Simulation summary

Within HSE06 hybrid DFT, Al3GaAsSb3 (P3m1, no. 156) (+2.4% uniaxial strain along [0001]) is found to have a calculated smallest direct gap of 0.256 eV, an energy relative to the unstrained structure of 5.702 meV atom⁻¹ and a longitudinal stress in uniaxial tension (+) or compression (−) of 2.750 GPa.
Within HSE06 hybrid DFT, In2CuAuTe4 (I-42m, no. 121) is found to have a calculated smallest direct gap of 0.442 eV and a directionally averaged hole effective mass (harmonic mean) of 0.111 m_0.
Within evGW0@r²SCAN, monoclinic ZrO2 (P21/c) is found to have a calculated smallest direct gap of 5.495 eV. Experimentally, ZrO2 (P21/c) has a smallest direct gap of 5.3 eV (monoclinic, electron energy loss spectroscopy).
Within PBEsol+D3(BJ), InCsBr3 (Imm2, no. 44) (-1.5% biaxial strain in the (001) plane) is found to have a calculated smallest direct gap of 2.581 eV.
TiZnCu2S2Se2 (Fmm2, no. 42) was studied in B3LYP, where its calculated smallest direct gap equals 1.919 eV.
Within DD-r²SCANH, LiCd2AlSe4 (I-4) is found to have a calculated smallest direct gap of 3.228 eV.
NiScLiSi (F-43m, no. 216) was studied in mBEEF, where its calculated smallest direct gap equals 1.113 eV.
Within DD-r²SCANH, Al3P2As (Imm2, no. 44) (-1.6% biaxial strain in the (001) plane) is found to have a calculated smallest direct gap of 2.460 eV.
Within r²SCAN+SOC, Ti2Lu2O7 (C2/m, no. 12) (-1.5% uniaxial strain along [001]) is found to have a calculated smallest direct gap of 4.123 eV.
Ca2SF2 (P-3m1) (+3% shear strain between [0001] and [1-100]) was studied in DFT (PBEsol), where its calculated smallest direct gap equals 3.568 eV.
Within SCAN0, BeMgGe2P4 (I-4, no. 82) (-2% biaxial strain in the (110) plane) is found to have a calculated smallest direct gap of 2.463 eV.
R-Nb2O5 (C2/m) (+2% uniaxial strain along [010]) was studied in DD-r²SCANH, where its calculated smallest direct gap equals 5.133 eV. When unstrained Nb2O5 (orthorhombic T-phase, Pbam) is measured, the band gap is 3.42 eV (powder, UV-vis spectroscopy).